Calculations on CoAg (space group P-3m1) with EAM (force field) yield a C44 of 40.74 GPa, a Poisson's ratio (Voigt–Reuss–Hill average) of 0.350, a v_L (polycrystal) of 4.583 km/s, an isotropic aggregate V_S of 2.203 km/s and a Debye temperature from elastic constants of 304.0 K.
Calculations on CsCl-type AgLa (space group Pm-3m) (+2% (001) biaxial strain, out-of-plane dimension fixed) with GGA-PBE yield a DOS near E_F (about ±0.2 eV) of 1.111 states/eV per atom, an average Fermi velocity of 4.263 10⁵ m/s, a strain energy per atom of 6.900 meV/atom and a ⟨σ_∥⟩ (tension positive) of 1.976 GPa.
With GGA-PBEsol, we obtain for Pt2CoNiSi4 (space group Pm) a DOS near E_F (about ±0.2 eV) of 0.283 states/eV per atom.
When WO3 (hexagonal, P6/mmm) is measured, the optical gap is 3.17 eV (nanostructure, hydrothermal nanosheet film grown with 20% ethanol, UV-Vis Tauc plot). Calculations on hexagonal tungstia (space group P6/mmm) with GGA-PBEsol yield a calculated VBM–CBM gap of 0.58 eV.
Calculations on InGaSb2 (space group Cm) (ordered Cm structure) with r²SCAN yield an energy relative to the ordered P1 structure of 6.824 meV/atom.
Measurements on In2Se3 (R-3m) find a volume of 27.85 Å³/atom (diffraction). With DFT-LDA, we obtain for 3R beta-indium sesquiselenide a volume per atom of 24.0 Å3/atom.
With HSE06@PBE, we obtain for CdZnTe2 (space group R3m) (-1% biaxial strain parallel to (0001)) a calculated direct gap E_g,dir of 1.348 eV.
With r²SCAN+rVV10, we obtain for Ca4AlBi (space group P4mm) a DOS near E_F (about ±0.2 eV) of 0.654 states/eV per atom.
With GGA-PBE, we obtain for SrPbTi2O6 (space group I-42m) (remark: without LO-TO splitting) a highest optical phonon frequency at Γ of 774 1/cm.
With PET-OMAD-S (machine-learned potential), we obtain for YSc2In3N6 (space group P3m1) a Voigt–Reuss–Hill shear modulus of 99.85 GPa, an E_VRH of 252.3 GPa, a C11 of 335.2 GPa, a C12 of 112.3 GPa, a C13 of 94.45 GPa and a C33 of 327.4 GPa.
In experiments on unstrained CdSe (hexagonal, P63mc), the static permittivity is 10.2. With GGA-PBEsol, we obtain for CdSe (cadmium(II) selenide) (space group F-43m) (in the unit cell of CdS) (remark: doubtful) a static k value of 10.2.
With HSE03, we obtain for a sheet of SnGeSb4Te8 an ionisation energy of 4.95 eV.
Calculations on InGaAlAs3 (space group Pmn21) with revTPSS yield a calculated VBM–CBM gap of 0.55 eV.
With RPBE, we obtain for FeCoNi2B2 (space group Fmm2) (-1.2% [010] uniaxial strain) a DOS near E_F (about ±0.2 eV) of 0.893 states/eV per atom, a spin polarisation of the electronic states near the Fermi level of -38.26 % and a largest local magnetic moment (spin contribution) of 1.919 Bohr magnetons.
As measured, unstrained CdF2 (Fm-3m) has a smallest direct gap of 8.7 eV. With GW (G0W0 from PBE), we obtain for cubic cadmium difluoride (+1% biaxial strain parallel to (111)) a calculated direct gap E_g,dir of 6.037 eV.
Calculations on InAl3As4 (space group P-4m2) with DFT-LDA (remark: without LO-TO splitting) yield a highest optical phonon frequency at Γ of 382 1/cm.
With PET-OMat-S (machine-learned potential), we obtain for Cs2AgBiIBr5 (space group I4mm) a volume per atom of 39.2 Å3/atom.
With GGA-PBE, we obtain for V2S5 (vanadium(V) sulfide) (space group Pmmn) a volume per atom of 28.4 Å3/atom.
With GGA-PBE, we obtain for Ti2N2O (space group Cmc21) a first-shell Ti bond distance (max.) of 1.930 Å.
With rigid-ion Morse (force field), we obtain for Mg3MnO4 (space group Pm-3m) (+2% biaxial strain in the (001) plane) a strain energy per atom of 6.876 meV/atom and a ⟨σ_∥⟩ (tension positive) of 5.298 GPa.
Calculations on InGaP2 (space group Pmn21) with r²SCAN yield a unit-cell edge length a of 4.005 Å, a length of lattice vector b of 8.053 Å, a c-axis length of 5.671 Å, a mass per unit volume of 4.476 g/cc and an avg. NN distance r_NN of 2.403 Å.
As measured, unstrained Cu2HgI4 (I-42m) has a volume of 32.45 Å³/atom (diffraction). With GFN1-xTB (tight binding), we obtain for β-Cu2HgI4 (space group I-42m) (-2.4% biaxial strain in the (100) plane) a volume per atom of 32.7 Å3/atom.
With GGA-PBEsol, we obtain for Zn2ZrSiO6 (space group R3) a hole effective mass m_h* harmonically averaged over directions of 2.961 m_e.
Calculations on CsPbI3 (caesium lead triiodide) (space group Amm2) with GGA-PBEsol yield a structural energy difference relative to the Pm-3m form of -26.98 meV/atom.